Formula & Space group & System & Theory & Remark & Mean atomic volume [Å3/atom] & measured \\
\hline
orthorhombic Ti$_3$Fe & Immm, no. 71 & - & MACE-MPA-0 (machine-learned potential) & - & 14.8 & - \\
V3IrGeSi3 & R3 & - & N12 & - & 13.2 & - \\
cubic Ba$_2$TiSnO$_6$ & Fm$\bar{3}$m, no. 225 & - & PET-MAD-S 1.6+D3(BJ) (machine-learned potential) & - & 13.3 & - \\
SnZnS2 & R3m & -0.75% biaxial strain in the (0001) plane & r2SCAN+rVV10 & - & 24.0 & - \\
tetragonal RuAuSn$_4$ & P4/mmm, no. 123 & - & r2SCAN+SOC & - & 22.7 & - \\
WRuPtNi & Pmmm & - & HSE06 & - & 13.5 & - \\
orthorhombic HfMoSi$_4$C$_6$ & Pmm2, no. 25 & - & PBEsol & - & 11.5 & - \\
tetragonal LiIn$_2$AsTe$_2$ & I$\bar{4}$m2, no. 119 & - & LDA+SOC & - & 29.6 & - \\
TiNbMoAl & P4mm & - & LDA & - & 15.6 & - \\
monoclinic Cs$_2$Al$_2$As$_2$S & C2/m, no. 12 & at 8 GPa & rMS-RPBEl & - & 25.4 & - \\
tetragonal TbRu2B2 & I4/mmm, #139 & - & HSE06 & - & 14.8 & - \\
tetragonal MgHgGe$_2$As$_4$ & I$\bar{4}$, no. 82 & - & PBEsol & - & 24.8 & - \\
cubic GaNbO$_4$ & F$\bar{4}$3m, no. 216 & - & N12 & - & 24.5 & GaNbO4 (C2): volume = 12.59 Å³/atom (diffraction) \\
orthorhombic Ag$_2$CdVS$_2$Te$_2$ & Fmm2, no. 42 & - & PBEsol & - & 25.7 & - \\
tetragonal LiAg$_2$NbSe$_4$ & P$\bar{4}$2m, no. 111 & - & optB88-vdW & - & 29.6 & - \\
tetragonal Sr$_2$Mg$_2$SiGe & P4mm, no. 99 & -2.25% uniaxial strain along [110] & TM & - & 25.0 & - \\
monoclinic ordered Cs$_{0.2}$K$_{0.8}$H & C2/m, no. 12 & -0.5% biaxial strain in the (001) plane & LDA & - & 22.0 & - \\
inverse perovskite Sc$_3$InN & - & - & PBEsol & - & 17.2 & volume = 17.60 Å³/atom (diffraction) \\
Mo2P3 & P-6m2 & - & MACE-MPA-0 (machine-learned potential) & - & 15.2 & - \\
Heusler TiPd$_2$Sn & Fm$\bar{3}$m, no. 225 & - & r2SCAN & - & 16.5 & - \\
Zr3NiO & Cmcm & +1.5% biaxial strain in the (010) plane & PBEsol & - & 15.9 & - \\
monoclinic Cd$_3$Ga$_3$Bi$_3$SeS$_2$ & Cm, no. 8 & - & PET-OMat-S (machine-learned potential) & - & 30.7 & - \\
CsCl-type MnPd & - & +1.2% biaxial strain in the (001) plane & MACE-MPA-0 (machine-learned potential) & not the ground state & 15.3 & unstrained MnPd (Pm-3m): volume = 15.63 Å³/atom (diffraction) \\
trigonal W$_3$MoSe$_2$Te$_6$ & P3m1, no. 156 & -1.2% uniaxial strain along [1-100] & rVV10 & - & 25.0 & - \\